orthorhombic ordered In0.5Al0.5P0.5Sb0.5 [No. 25], P = 6 GPa / HSE06 / calculated VBM–CBM gap: 0.96 eV
tetragonal BaPdSiGe2 [No. 107], +1% equibiaxial strain in (100) / HSE06 / calculated VBM–CBM gap: 0.00 eV
cubic VRuAuZn [No. 216] / optB88-vdW+SOC / calculated VBM–CBM gap: 0.00 eV
rhombohedral Tl2PbGeBr6 [No. 146] / HSE06 / calculated VBM–CBM gap: 2.86 eV
tetragonal SrZn3Ga [No. 107] / r²SCAN / calculated VBM–CBM gap: 0.00 eV
monoclinic MnFe2S4 [No. 12] / HSE06 / calculated VBM–CBM gap: 0.00 eV
rhombohedral MgSnTe2 [No. 166], P = 1.5 GPa / HSE12s / calculated VBM–CBM gap: 0.00 eV
Fr4ZnAs2 [R-3m] / PBEsol / calculated VBM–CBM gap: 0.23 eV
TiP-type ZrAs, P = 5 GPa / optPBE-vdW / calculated VBM–CBM gap: 0.00 eV [lab value: ZrAs (P63/mmc) at ambient pressure: band gap 0 eV (metallic, no gap)]
rhombohedral GaAlSe3 [No. 161], in the GaAlS3 lattice / revM06 / calculated VBM–CBM gap: 3.23 eV
tetragonal TiCoAgCu [No. 99] / r2SCAN+rVV10 / calculated VBM–CBM gap: 0.00 eV
trigonal ZrSn3S7Se [No. 156] / TPSS / calculated VBM–CBM gap: 0.77 eV
trigonal MnNi3Ga2 [No. 164], +0.75% equibiaxial strain in (0001) / HSE06 / calculated VBM–CBM gap: 0.00 eV
tetragonal Cd4SbAsCl2 [No. 82] / PBEsol / calculated VBM–CBM gap: 0.39 eV
orthorhombic Cs2PtCl2Br2 [No. 25], -1% equibiaxial strain in (001) / LDA / calculated VBM–CBM gap: 1.69 eV
CdGePAs [I212121] / optB88-vdW / calculated VBM–CBM gap: 0.00 eV